## ZnAs2F12 in P-1
r²SCAN results
calculated E_g^dir: 5.263 eV

## BGa₄P₄Sb(112̄0) slab in R3m, film 7.6 angstroms in thickness
r²SCAN results
calculated E_g^dir: 0.833 eV

## GeSi in Fmmm
GW (G0W0@r2SCAN) results
calculated E_g^dir: 0.802 eV

## wolframite-type magnesium molybdate(110) slab, film 3.6 angstroms in thickness
HSE results
calculated E_g^dir: 5.268 eV
experiment: bulk MgMoO4 (C2/m): band gap = 4.97 eV (single crystal, optical absorption edge)

## WTiSiC3 in P3m1, (11-20) surface, 6.3 Å film
HSE results
remark: doubtful
calculated E_g^dir: 0.336 eV

## S₂SnSr in Pmn2₁
HSE results
calculated E_g^dir: 0.948 eV

## AlPSZn(112̄0) slab in R3m, film 17.2 angstroms in thickness
DFT-LDA results
calculated E_g^dir: 2.006 eV

## MgCdZn2Se4 in Cm, (010) surface, 8.2 Å film
HSE results
calculated E_g^dir: 2.869 eV

## strontium carbonate(110) slab in Ama2, film 5.4 angstroms in thickness
HSE results
calculated E_g^dir: 5.103 eV

## MgS₄SeZn₄(100) slab in Imm2, film 5.8 angstroms in thickness
HSEsol results
calculated E_g^dir: 3.093 eV

## thallium gallium diselenide(100) slab in I4/mcm, film 15.9 angstroms in thickness
HSE results
calculated E_g^dir: 1.285 eV

## HgK₂Se₄Sn(001) slab in I4̄2m, film 10.4 angstroms in thickness
HSE results
calculated E_g^dir: 0.632 eV

## Rb2Sb2Al2O7 in P-3m1
HSE results
calculated E_g^dir: 4.805 eV

## BiCa₄ITe₂(100) slab in I4/mmm, film 12.7 angstroms in thickness
HSE results
calculated E_g^dir: 1.922 eV

## tin(II) bromide in P3̄m1
HSE results
calculated E_g^dir: 2.740 eV
experiment: SnBr2 (Pnma): band gap = 3.4 eV

## AsHgP(112̄0) slab in R3m, film 7.0 angstroms in thickness
v2-sregTM results
calculated E_g^dir: 0.517 eV

## CdO₂Zn(010) slab in Cmc2₁, film 19.0 angstroms in thickness
HSE results
calculated E_g^dir: 1.163 eV

## BeZnTe2 in Pna21, (010) surface, 4.1 Å film
HSE12 results
calculated E_g^dir: 3.806 eV

## BiSb₂ScSe₆ in Cm
HSE06+D3 results
calculated E_g^dir: 1.339 eV
hole effective mass (harmonic mean over directions): 0.507 m_0

## Mg₆S₅Se(010) slab in C2/m, film 11.1 angstroms in thickness
SCAN+rVV10 results
calculated E_g^dir: 2.202 eV

## SiP in R-3m, sheet, 2 layers
HSE06+D3 results
calculated E_g^dir: 2.858 eV
experiment: bulk SiP (Cmc21): band gap = 1.71 eV

## orthorhombic perovskite lanthanum yttrium oxide(100) slab, film 6.0 angstroms in thickness
HSE results
calculated E_g^dir: 4.196 eV

## S₃SeSn₂ in Cm, 2D form, thickness 1 layer
rev-vdW-DF2 results
calculated E_g^dir: 1.067 eV

## MgMoO₆Te in P2₁2₁2
optB88-vdW results
calculated E_g^dir: 3.127 eV

## BeP2 in P41212, (001) surface, 12.7 Å film
HSEsol results
calculated E_g^dir: 2.292 eV

## zirconium diselenide(100) slab in Pca2₁, film 13.3 angstroms in thickness
HSE06@PBE results
calculated E_g^dir: 1.966 eV
experiment: bulk ZrSe2 (P-3m1): smallest direct gap = 1.61 eV

## AgNbRb₂S₄(010) slab in Fddd, film 10.1 angstroms in thickness
HISS+SOC results
calculated E_g^dir: 2.739 eV

## Cu2ZrSSeTe in C2/m, (001) surface, 7.0 Å film
GGA-PBEsol results
remark: doubtful: the gap is so narrow that the bands may be crossed or inverted
calculated E_g^dir: 0.124 eV

## Na2CdGeO4 in I-4, (100) surface, 7.7 Å film
HSE results
calculated E_g^dir: 3.203 eV

## InSbSeTe₂ in R3m, 2D form, thickness 1 layer
PBE0@PBE results
calculated E_g^dir: 1.914 eV

## CdPb₃S₅Sn in R3m
HSE results
calculated E_g^dir: 0.796 eV

## InSbSe₃ in P3m1
HLE17 results
calculated E_g^dir: 0.994 eV
experiment: InSbSe3 (Pnma): band gap = 0.92 eV (optical measurement)